Computed values

Experimentally, Ni (Fm-3m) has an ordered moment of 0.62 μB (for Ni, neutron scattering). Ni [Im-3m] was studied in DFT (r2SCAN), where its density of states within about 0.2 eV of the Fermi energy equals 1.106 states/eV per atom, its average vF equals 3.871 10⁵ m/s, its spin polarization near the Fermi level equals -71.95 % and its largest on-site spin moment equals 0.691 μ_B.
Cu2 Ni1 Sn1 [Cmcm] was studied in DFT (LDA), where its density of states within about 0.2 eV of the Fermi energy equals 0.420 states/eV per atom.
Within DFT (PBE), Sr1 Tl1 [Pm-3m] ((001) biaxial strain, ε∥ = +2.4%, ε⊥ = 0) is found to have a density of states within about 0.2 eV of the Fermi energy of 0.588 states/eV per atom, an average vF of 7.692 10⁵ m/s, an E_strain of 8.162 meV per atom and an avg. in-plane stress (+ = tension) of 1.370 GPa.
Ir2 Ni1 Pt1 Si4 [Pm] was studied in DFT (PBE), where its density of states within about 0.2 eV of the Fermi energy equals 0.197 states/eV per atom.
Hf4 Nb1 [P-3m1] (at p = 0.5 GPa) was studied in AM05, where its density of states within about 0.2 eV of the Fermi energy equals 0.894 states/eV per atom.
Within DFT (PBEsol), N3 Sc2 Y1 [P-3m1] (under biaxial strain of -4.5% in the (0001) plane) is found to have a density of states within about 0.2 eV of the Fermi energy of 0.047 states/eV per atom, an E_strain of 73.99 meV per atom and an avg. in-plane stress (+ = tension) of -22.84 GPa.
Within revTPSS, AuSn8Sb [C222] (+2.25% biaxial strain in the (001) plane) is found to have a density of states within about 0.2 eV of the Fermi energy of 0.486 states/eV per atom.
TiMo3Ru4 [Cmmm] (on the lattice of TiNb3Ru4) was studied in DFT (LDA), where its density of states within about 0.2 eV of the Fermi energy equals 0.699 states/eV per atom.
CoNiTe2 [P-3m1] was studied in DFT (r2SCAN), where its density of states within about 0.2 eV of the Fermi energy equals 0.677 states/eV per atom and its average vF equals 3.578 10⁵ m/s.
fluorite-type LaH2 [Fm-3m] (+1.5% [001] uniaxial strain) was studied in DFT (PBE), where its density of states within about 0.2 eV of the Fermi energy equals 0.316 states/eV per atom, its average vF equals 5.148 10⁵ m/s, its E_strain equals 0.557 meV per atom and its stress along the uniaxial loading direction (positive for tension) equals 0.790 GPa.
SnTiS3Se [P3m1] (at 6 GPa) was studied in DFT (LDA), where its density of states within about 0.2 eV of the Fermi energy equals 0.455 states/eV per atom.
Within rev-vdW-DF2, ordered Hf0.75Zr0.25N [C2/m] is found to have a density of states within about 0.2 eV of the Fermi energy of 0.297 states/eV per atom.
As1 Br1 Mo1 [P-6m2] was studied in DFT (LDA), where its density of states within about 0.2 eV of the Fermi energy equals 0.915 states/eV per atom.
Mo1 Re1 Se4 [P-6m2] (at p = 1.5 GPa) was studied in rev-vdW-DF2, where its density of states within about 0.2 eV of the Fermi energy equals 0.574 states/eV per atom.
Sr2RuSnO6 [C2/m] was studied in r2SCAN+rVV10, where its density of states within about 0.2 eV of the Fermi energy equals 0.427 states/eV per atom, its spin polarization near the Fermi level equals -99.99 % and its largest on-site spin moment equals 1.491 μ_B.
Within DFT (PBEsol), rutile TeO2 (remark: doubtful) is found to have a density of states within about 0.2 eV of the Fermi energy of 0.051 states/eV per atom and a relative energy vs. the P212121 polymorph of 193.3 meV per atom.